{"formula": "CoNiSi2", "sg": "Pmc21, #26", "xc": "PET-OMAD-S (machine-learned potential)", "average volume per atom [Å3/atom]": 11.6}
{"formula": "AlIn3PAs2Sb", "sg": "Pm, #6", "xc": "MACE-MPA-0 (machine-learned potential)", "polycrystalline shear modulus in the Voigt-Reuss-Hill approximation [GPa]": 23.23, "VRH Young's modulus [GPa]": 61.17, "maximum zone-centre vibrational frequency of the computational cell [cm-1]": 394.3, "mixing energy relative to In4PAs2Sb and Al4PAs2Sb in the Pmm2 structure [meV atom⁻¹]": 8.379, "Poisson's ratio (Hill)": 0.316, "empirically estimated Vickers hardness [GPa]": 3.508}
{"formula": "TiTaGe2Si2", "sg": "F222, #22", "case": "(110)-oriented surface, 8.5 Å thick layer", "xc": "PET-OMat-S (machine-learned potential)", "surface energy [J m⁻²]": 1.98}
{"formula": "In2AlBO6", "sg": "R32, #155", "xc": "revTPSS", "formation energy from the elements [eV/atom]": -1.99}
{"formula": "SnSiGe2O8", "sg": "P-1, #2", "xc": "RPBE", "remark": "doubtful", "direction-averaged hole mass m_h (harmonic mean) [m₀]": 2.960}
{"formula": "V", "sg": "Im-3m, #229", "case": "(311)-oriented surface, 5.9 Å thick layer", "xc": "PBEsol", "E_vac − E_F [eV]": 3.40, "measured": "V (Im-3m): work function = 4.3 eV"}
{"formula": "Ag2ReTcO8", "sg": "I-4", "xc": "r²SCAN", "polycrystalline shear modulus in the Voigt-Reuss-Hill approximation [GPa]": 13.02, "VRH Young's modulus [GPa]": 35.87, "maximum zone-centre vibrational frequency of the computational cell [cm-1]": 957.0, "mixing energy relative to AgTcO4 and AgReO4 in the I41/a structure [meV atom⁻¹]": 0.082, "Poisson's ratio (Hill)": 0.378, "longitudinal sound speed in the polycrystalline material [km s⁻¹]": 3.236}
{"formula": "CaIn2O4", "sg": "Fd-3m, #227", "case": "neutral Ca vacancy, simulation box of 28 atoms", "xc": "PBE+D3", "calculated largest energy gap near the Fermi level [eV]": 1.720, "calculated energy separation between the highest filled and lowest empty states [eV]": 0.116, "measured": "undoped CaIn2O4 (Pnma): band gap = 3.2 eV (powder, approximate, RuO2-loaded photocatalyst)"}
{"formula": "InGa5N6", "sg": "R3, #146", "case": "Si-for-Ga substitution (site 3 of 3), on 1 of 10 sublattice sites", "xc": "PBEsol", "substitution energy [eV]": -0.30}
{"formula": "cubic ScB12", "case": "(001)-oriented surface, 11.1 Å thick layer", "xc": "PBEsol", "⟨d_NN⟩ [Å]": 1.741, "slab thickness d between the centres of the outermost atoms [Å]": 9.729, "shortest nearest-neighbor distance [Å]": 1.632}
{"formula": "GeSb2Se2Te2", "sg": "R-3m", "case": "P substituting for Se, 1 in 8", "xc": "PBEsol", "average DOS within approximately ±0.4 eV of the Fermi level [states/eV per atom]": 0.329}
{"formula": "ordered Ge2.5Si0.5N4", "sg": "Pm, #6", "case": "neutral Ge vacancy (site 1 of 5), simulation box of 28 atoms", "xc": "r²SCAN", "net spin magnetic moment per cell [Bohr magnetons]": 4, "maximum site-projected spin moment [Bohr magnetons]": 0.680}
{"formula": "Fe4SbAs3S4", "sg": "P1", "xc": "PBE", "remark": "doubtful: it includes the strain energy of another functional's geometry", "formation energy from the elements [eV/atom]": -0.40}
{"formula": "Hf2ZrSe6", "sg": "C2/m, #12", "case": "two-dimensional structure, 2L", "xc": "MACE-MPA-0+D3(BJ) (machine-learned potential)", "cleaving energy [J m⁻²]": 0.46}
{"formula": "Rb2TaNbO6", "sg": "I4mm, #107", "xc": "SevenNet-l3i5+D3(BJ) (machine-learned potential)", "bulk modulus B_0 [GPa]": 61}
{"formula": "Sb2Se3", "sg": "Pnma, #62", "xc": "r2SCAN+D3(BJ)", "calculated band gap E_g [eV]": 0.97, "measured": "band gap = 1.15 eV"}